First-principles data

Calculations on NaLuAs2O7 (No. 5) with GGA-PBEsol yield a me* of 0.46 m0.
Calculations on Ba2La2AsP (Imma) with HSE03 yield an atomic volume of 32.8 Å3/atom.
With HSE, we obtain for AgNi4Sn (No. 216) a computed energy band gap of 0.00 eV.
With HSE, we obtain for B4PN3 (Imm2) (remark: doubtful: it includes the strain energy of another functional's geometry) a heat of formation of -0.69 eV/atom.
With rev-vdW-DF2, we obtain for Al5N2As3 (R3m) an atomic volume of 17.8 Å3/atom.
Calculations on HfPdZnSi2 (No. 119) with GGA-PBEsol yield a bulk elastic modulus of 158 GPa.
With GGA-PBEsol, we obtain for ordered Zn0.25Cd0.75S0.25Se0.5Te0.25 (No. 1) a volumetric mass density of 5.531 g/cm3, an avg. NN distance rNN of 2.482 Å, a lattice parameter a of 6.009 Å, a lattice constant b of 6.016 Å, a cell parameter along the c axis of 7.316 Å and an average bond length from Zn to its 4 closest atoms of 2.467 Å.
With HSE06+D3(BJ), we obtain for ZrHf2SSe5 (No. 156) a C13 of 11.77 GPa, a C33 of 58.89 GPa, a C44 of 18.34 GPa and a Poisson's ratio νH in the Hill approximation of 0.203.
With vdW-DF2, we obtain for InSb3SeTe5 (R3m) an atomic volume of 36.4 Å3/atom.
Calculations on Cs2KInCl6 (R-3) with GGA-PBEsol yield an ε(0) of 8.1.
With BEEF-vdW, we obtain for Fe3Al2Pb (No. 187) a net spin moment of 0.91 μ_B/atom.
Calculations on ordered Mg0.25Hg0.75Se (No. 221) with r²SCAN (remark: doubtful: the cell and its end members may not have kept one structure) yield an alloy formation enthalpy from the Fm-3m parent compounds MgSe and HgSe of 24.99 meV/atom.
Calculations on CsK4CuO2Se (No. 123) (uniaxial [001] strain of +1.5%, laterally clamped) with r²SCAN yield a lowest zone-center optical phonon frequency (negative if imaginary) of 50.86 cm⁻¹, an average electronic part of the relative permittivity of 3.183 and a long-wavelength refractive index n∞ averaged over polarisation directions of 1.784.
With r²SCAN, we obtain for Zn2PN3 (No. 36) (-2% strain applied along the [100] axis) a computed energy band gap of 3.12 eV. Experimentally, unstrained Zn2PN3 (Cmc21) has a band gap of 3.7 eV (powder, diffuse reflectance).
With GFN1-xTB (tight binding), we obtain for ordered WS0.75Se1.25 (No. 156) ((0001)-plane biaxial strain: +2.4%) (remark: without LO-TO splitting) a highest optical phonon frequency at Γ of 406 cm⁻¹.
With PET-MAD-S 1.6 (machine-learned potential), we obtain for TiNbAl (No. 194) an isotropic shear modulus μ (Hill approximation) of 77.81 GPa, an aggregate Young's modulus Y (VRH) of 195.5 GPa, a C11 of 250.3 GPa, a C12 of 98.21 GPa, a C13 of 52.81 GPa and a C33 of 295.0 GPa.
With r²SCAN, we obtain for ordered Ga0.5Al0.5P0.5Sb0.5 (No. 160) a lowest zone-center optical phonon frequency (negative if imaginary) of 76.38 cm⁻¹, an isotropic average of the lattice thermal conductivity tensor at room temperature of 32.24 W/m·K, a lattice thermal conductivity perpendicular to the c axis at room temperature of 35.94 W/m·K, a c-axis κ_lat at room temperature of 24.86 W/m·K and an average lattice thermal conductivity of the isotopically pure crystal at room temperature of 33.04 W/m·K.
With HISS, we obtain for LaZnGe (No. 129) (remark: without LO-TO splitting) a highest optical phonon frequency at Γ of 184 cm⁻¹.
With QSGW, we obtain for 1T-HfS2 (-4.5% strain applied along the [11-20] axis) a computed energy band gap of 1.75 eV. Experimentally, unstrained HfS2 (1T octahedral layered, P-3m1) has a band gap of 1.96 eV.
With HSE, we obtain for Rb2LiIrI6 (P-3m1) (at 1 GPa) a lattice parameter a of 7.845 Å, a cell parameter along the c axis of 6.875 Å, a volumetric mass density of 5.129 g/cm3, an avg. NN distance rNN of 2.923 Å, a minimum distance from Rb to its nearest neighbors of 3.806 Å and a longest center-to-vertex distance in the Rb coordination polyhedron of 3.925 Å.
With HSE, we obtain for Al7As5Sb2 (No. 119) a computed energy band gap of 1.68 eV.
With GGA-PBEsol, we obtain for Ni4Au (R-3m) (at 2 GPa) a net spin moment of 0.47 μ_B/atom.
Calculations on VSeCl (No. 12) with rVV10 yield a density of states within about 0.2 eV of the Fermi energy of 0.533 states/eV per atom, a spin polarisation of the electronic states near the Fermi level of -33.48 % and a maximum atom-resolved spin moment of 0.374 μB.
Calculations on Ta3C2 (No. 164) with r2SCAN+SOC yield a heat of formation of -0.66 eV/atom.